Simulation summary

We ran PBEsol on Fe3Ag (space group Pm-3m, No. 221) and found that its volume is 12.6 A^3/atom.
Experiment gives Au3Cu (Pm-3m) a volume of 15.76 Å³/atom (diffraction). We ran PBEsol on Au3Cu (space group P4/mmm, No. 123) and found that its volume is 15.6 A^3/atom.
We ran LDA on Cd2TeSe (space group P-4m2, No. 115) and found that its volume is 30.1 A^3/atom.
When Ge3Sn (space group Cm, No. 8) is calculated with LDA, the volume is 25.0 A^3/atom.
When Bi2ScAlO6 (space group I4/m, No. 87) is calculated with PBEsol, the volume is 11.7 A^3/atom.
We ran MACE-MPA-0 (machine-learned potential) on Cs4BiNbCl12 (space group R-3m, No. 166) (remark: doubtful: it relaxed to a cell whose proportions differ from the given one's by over 8%) and found that its volume is 39.6 A^3/atom.
In the lab, ZnTe (F-43m) shows a volume of 28.22 Å³/atom (diffraction). We ran r2SCAN on ZnTe (space group F-43m) and found that its volume is 28.6 A^3/atom.
We ran PBEsol on PdAuCuSn2 (space group P3m1) and found that its volume is 18.7 A^3/atom.
We ran PBEsol on SrBiSbO6 (space group P312) and found that its volume is 15.3 A^3/atom.
We ran r2SCAN on La4Ag8MgIn3 (space group Pm-3m, No. 221) and found that its volume is 23.4 A^3/atom.
We ran PBE+D3(BJ) on Sn2GeSe6 (space group C2/m, No. 12) and found that its volume is 24.3 A^3/atom.
We ran PBEsol on GeSi2C2Sn (space group Cm, No. 8) and found that its volume is 15.0 A^3/atom.